First-principles data

SbS2 (#12) was studied in DFT-HSE06, where its computed VBM–CBM gap equals 1.71 eV.

Within DFT-HSE06, MgNiO2 (#123) is found to have a computed VBM–CBM gap of 4.74 eV.

Mg31Zn8GeO40 (P4/m) was studied in DFT-HSE06, where its computed VBM–CBM gap equals 2.92 eV.

Within DFT-HSE06, ytterbium dichloride (YbCl2) (#136) is found to have a computed VBM–CBM gap of 3.20 eV.

Within DFT-HSE06, CsScSe2 (R-3m) is found to have a computed VBM–CBM gap of 2.23 eV.

Within r²SCAN+U+rVV10, SrNi4O8 (R-3m) is found to have a computed VBM–CBM gap of 0.49 eV.

Within r²SCAN+rVV10, LaAcO2S (P3m1) is found to have a computed VBM–CBM gap of 3.45 eV.

AgZn6AlTe2S6 (#31) was studied in DFT-HSE06, where its computed VBM–CBM gap equals 2.71 eV.

Within DFT-r2SCAN, Mg7Cu8CdP8 (#115) is found to have a computed VBM–CBM gap of 0.67 eV.

Within DFT-r2SCAN, Lu8Ge3RuO20 (P1) is found to have a computed VBM–CBM gap of 1.33 eV.

Within DFT-HSE06, Cu2W2O7 (#2) is found to have a computed VBM–CBM gap of 2.36 eV.

Within DFT-HSE06, Sr2CoAlO5 (#46) is found to have a computed VBM–CBM gap of 2.36 eV.

Ra2InSb2F (#115) was studied in r²SCAN+rVV10, where its computed VBM–CBM gap equals 0.22 eV.

Within DFT-r2SCAN, RuOs3 (Pmmn) is found to have a computed VBM–CBM gap of 0.00 eV.

Mg2ZrIn4 (I4/mmm) was studied in r²SCAN+rVV10, where its computed VBM–CBM gap equals 0.00 eV.

Ca23HgSn4O32 (Cmmm) was studied in DD-r²SCANH with spin-orbit coupling, where its computed VBM–CBM gap equals 5.21 eV.

Within DFT-HSE06, Ba8Zr3Sb4O24 (Cmmm) is found to have a computed VBM–CBM gap of 4.84 eV.

Within DFT-HSE06, gadolinium(III) arsenate (GdAsO4) (#125) is found to have a computed VBM–CBM gap of 5.50 eV.

Cu7HfMo3O16(CO4) (#1) was studied in DFT-HSE06, where its computed VBM–CBM gap equals 2.70 eV.

HfNi2Si2 (#139) was studied in DFT-r2SCAN, where its computed VBM–CBM gap equals 0.00 eV.

Ti5S2 (#139) was studied in DFT-HSE06, where its computed VBM–CBM gap equals 0.00 eV.

Within DFT-HSE06, Ga2SiS2 (R3m) is found to have a computed VBM–CBM gap of 1.72 eV.

Mg14SnSe16 (#139) was studied in DFT-HSE06, where its computed VBM–CBM gap equals 1.41 eV.

CuBS2 (I-42d) was studied in DFT-HSE06, where its computed VBM–CBM gap equals 2.77 eV. When CuBS2 (I-42d) is measured, the optical gap is 3.61 eV (at an unstated temperature, by diffuse reflectance, on a powder).